Computed values

Crystal	Symmetry	System	Theory	Result	expt.
CoNb2Ni3	R-3m	-	DFT-HSE06	elastic tensor component C33 380.7 GPa; elastic tensor component C44 95.86 GPa; Voigt-Reuss-Hill Poisson ratio ν_VRH 0.342; isotropic aggregate VP 6.096 km/s; S-wave velocity of the polycrystalline material 2.985 km/s; Debye temperature from elastic constants 429.6 K	-
CdIn2N4Si	I-42m	at a pressure of 5 GPa	DFT-HSE06	cell parameter a 4.864 angstrom; c 8.879 angstrom; density 6.738 g/cm³; average nearest-neighbor distance 1.903 angstrom; minimum distance from N to its nearest neighbors 1.744 angstrom; longest N–neighbour distance in the first coordination sphere 1.744 angstrom	-
AgV2	Fmmm	-	rev-vdW-DF2	D(E) averaged from about 0.2 eV below to about 0.2 eV above EF 0.940 states/eV per atom; average band velocity magnitude at EF 2.749 10⁵ m/s	-
KLi2NaSe2	P4mm	-	HSE06+BSE	median energy of optical excitations 5.039 eV	-
zinc blende CdS	F-43m	ε_biax = +3% in the (111) plane, all other strains zero	DFT-PBEsol	strain-induced change in total energy 17.00 meV atom⁻¹; mean biaxial stress (tension positive) 3.737 GPa	-
3R-S2W	R3m	-	rVV10	wavenumber of the lowest-lying optical phonon at the Brillouin zone centre (negative if imaginary) 280.4 cm-1; average lattice thermal conductivity at 300 K 103.5 W m-1 K-1; κL perpendicular to c at 300 K 153.6 W m-1 K-1; mean κ_lat of the monoisotopic crystal at T = 300 K 138.3 W m-1 K-1	S2W (P63/mmc): thermal conductivity 53 W/(m K) (bilayer), thermal conductivity 124 W/(m K) (in the basal plane, 295 K)
Ti2HfSn	Cmcm	-	PET-OMat-S (machine-learned potential)	VRH shear modulus G 45.68 GPa; VRH-averaged elastic modulus E 120.0 GPa; Voigt-Reuss-Hill Poisson ratio ν_VRH 0.314; isotropic aggregate VP 4.458 km/s; S-wave velocity of the polycrystalline material 2.321 km/s; Debye temperature from elastic constants 288.6 K	-
BiO2Rb	C2/c	-	DD-PBE0+SOC	theoretical VBM–CBM gap 3.82 eV	-